N12 predicts that V11Co in #71 (remark: doubtful: the average over energy may be far from the value at the Fermi level itself, and can even change the other way) has an average DOS within approximately ±0.4 eV of the Fermi level of 1.361 states/eV per atom.
rev-vdW-DF2 predicts that Ge3Si6C5 in #160 (at 3 GPa) has a cell volume per atom of 12.7 Å^3/atom.
rev-vdW-DF2 predicts that Sc2STe2 in #166 (+1.6% biaxial strain in the (0001) plane) has an average DOS within approximately ±0.2 eV of the Fermi level of 0.139 states/eV per atom, an E_strain of 3.201 meV/atom and a mean biaxial stress (tension positive) of 1.376 GPa.
DFT-PBEsol predicts that Pb4SnS5 in #166 (+4.5% shear strain between [11-20] and [1-100]) has a theoretical electronic band gap of 0.00 eV. In experiments on unstrained Pb0.8Sn0.2S (alloy, Pnma), the band gap is 1.22 eV (295 K, diffuse reflectance).